DFT results

| compound | space group | case | method | remark | result | experimental value |
|---|---|---|---|---|---|---|
| ZnCdMgTe₃ | Imm2, No. 44 | P_Te (next to 2 Mg and 2 Zn), 1 in every 15 substituted | DFT-PBEsol | - | calculated maximum gap around the Fermi energy 1.265 eV; calculated HOMO-LUMO energy gap ΔE_HL 0.000 eV | - |
| SnGe4SiN8 | F-43m | Ga substituting for Ge, 25% Ga | DFT-PBEsol | - | calculated maximum gap around the Fermi energy 1.812 eV; calculated HOMO-LUMO energy gap ΔE_HL 0.000 eV | - |
| wakefieldite (VYO₄) | - | - | PBE0 | - | calculated maximum gap around the Fermi energy 5.354 eV; calculated HOMO-LUMO energy gap ΔE_HL 5.354 eV | optical gap = 4.0 eV (absorption edge, approximate) |
| Zn₃Cd₂Mg₂S₇ | P1, No. 1 | Zn_Cd× (site 2 of 2), simulation box of 28 atoms | hybrid DFT (HSE06) | - | calculated maximum gap around the Fermi energy 3.157 eV; calculated HOMO-LUMO energy gap ΔE_HL 3.157 eV | - |
| Hf2PtS3Se3 | - | sheet | DFT-PBEsol | - | calculated maximum gap around the Fermi energy 0.795 eV; calculated HOMO-LUMO energy gap ΔE_HL 0.795 eV | - |
| zinc-blende BeS | F4̄3m, No. 216 | Bi_S, 1 in every 27 substituted | hybrid DFT (HSE06) | - | calculated maximum gap around the Fermi energy 1.887 eV; calculated HOMO-LUMO energy gap ΔE_HL 0.000 eV; net spin magnetic moment per cell 1 μB; maximum local spin moment 0.339 μB | undoped BeS (F-43m): band gap = 5.5 eV |
| GeSi₇ | R3m, No. 160 | Si_Ge× (site 1 of 2), simulation box of 48 atoms | DSH | - | calculated maximum gap around the Fermi energy 1.102 eV; calculated HOMO-LUMO energy gap ΔE_HL 1.102 eV | - |
| MoWSSe₃ | P6̄m2, No. 187 | Nb_Mo, 1 in every 6 substituted | hybrid DFT (HSE06) | - | calculated maximum gap around the Fermi energy 0.358 eV; calculated HOMO-LUMO energy gap ΔE_HL 0.000 eV | - |
| scheelite-type ScVO4 | I41/a | Pb substituting for V, 10% Pb | DFT-PBEsol | - | calculated maximum gap around the Fermi energy 2.342 eV; calculated HOMO-LUMO energy gap ΔE_HL 0.000 eV | undoped ScVO4 (I41/amd): optical gap = 3.49 eV (77 K, lowest band of the luminescence excitation spectrum) |
| NbAlSr₂O₆ | Fm3̄m, No. 225 | Sn_Nb, 1 in every 4 substituted | hybrid DFT (HSE06) | doubtful: the k-mesh, or the interpolation on it, may be too coarse | calculated maximum gap around the Fermi energy 4.242 eV; net spin magnetic moment per cell 0.500 μB | - |
| SnFrBr₃ | Pm3̄m, No. 221 | - | r²SCAN+D3(BJ) | - | calculated maximum gap around the Fermi energy 0.616 eV; calculated HOMO-LUMO energy gap ΔE_HL 0.616 eV | - |
| Rb₂PoBr₆ | I4/m, No. 87 | V_Po×, simulation box of 36 atoms | r²SCAN+D3(BJ)-ATM | - | calculated maximum gap around the Fermi energy 1.994 eV; calculated HOMO-LUMO energy gap ΔE_HL 0.000 eV | - |
| VCsCl₆ | F4̄3m, No. 216 | - | hybrid DFT (HSE06) | - | calculated maximum gap around the Fermi energy 2.048 eV; calculated HOMO-LUMO energy gap ΔE_HL 2.048 eV | - |
| Zn2SSe | Pm | - | B1WC | - | calculated maximum gap around the Fermi energy 2.472 eV; calculated HOMO-LUMO energy gap ΔE_HL 2.472 eV | - |
| Zn₈SeTe₇ | Pmm2, No. 25 | - | r²SCAN+D4 | - | calculated maximum gap around the Fermi energy 1.570 eV; calculated HOMO-LUMO energy gap ΔE_HL 1.570 eV | - |
| Na₂GeSe₃ | P2₁/c, No. 14 | As_Se (site 2 of 3), 1 in every 24 substituted | hybrid DFT (HSE06) | - | calculated maximum gap around the Fermi energy 1.309 eV; calculated HOMO-LUMO energy gap ΔE_HL 1.309 eV; net spin magnetic moment per cell 1 μB; maximum local spin moment 0.395 μB | undoped Na2GeSe3 (P21/c): band gap = 2.6 eV (absorption edge in optical transmission) |
| vysotskite (PdS) | - | Sb_S, 1 in every 16 substituted | hybrid DFT (HSE06) | - | calculated maximum gap around the Fermi energy 0.480 eV; calculated HOMO-LUMO energy gap ΔE_HL 0.000 eV | PdS (P42/m): band gap = 1.6 eV (approximate, n-type) |
| CdMgCs₂P₂ | P4̄m2, No. 115 | - | SOGGA | - | calculated maximum gap around the Fermi energy 0.812 eV; calculated HOMO-LUMO energy gap ΔE_HL 0.812 eV | - |
| ZnNa₂O₂ | P2₁/c, No. 14 | - | hybrid DFT (HSE06) | - | calculated maximum gap around the Fermi energy 3.117 eV; calculated HOMO-LUMO energy gap ΔE_HL 3.117 eV | - |
| 2H-InAs | - | Se_In, 1 in every 18 substituted | hybrid DFT (HSE06) | doubtful: the moment doesn't fit the electron count, so bands are partly filled on this k-mesh | calculated maximum gap around the Fermi energy 0.382 eV; calculated HOMO-LUMO energy gap ΔE_HL 0.000 eV; net spin magnetic moment per cell 0.750 μB; maximum local spin moment 0.210 μB | InAs (wurtzite, P63mc): band gap = 0.48 eV (nanostructure, 10 K, polarized photocurrent spectroscopy) |
| PbNiK₂N₆O₁₂ | Fm3̄, No. 202 | P_N, 1 in every 12 substituted | DD-RSH-CAM | - | calculated maximum gap around the Fermi energy 5.297 eV; calculated HOMO-LUMO energy gap ΔE_HL 5.297 eV; net spin magnetic moment per cell 4 μB; maximum local spin moment 1.822 μB | - |
| Hf2PtS4Se2 | P3m1 | neutral Se-on-S antisite (site 1 of 4), 36-atom cell | rVV10 | - | calculated maximum gap around the Fermi energy 0.327 eV; calculated HOMO-LUMO energy gap ΔE_HL 0.327 eV | - |
| SiWO5 | C2/c | B substituting for Si, 1 in 4 | rev-vdW-DF2+U | - | calculated maximum gap around the Fermi energy 2.380 eV; calculated HOMO-LUMO energy gap ΔE_HL 0.000 eV | - |
| In₄P₂AsSb | P4̄m2, No. 115 | Bi_Sb, 1 in every 4 substituted | HSEsol | - | calculated maximum gap around the Fermi energy 0.390 eV; calculated HOMO-LUMO energy gap ΔE_HL 0.390 eV | - |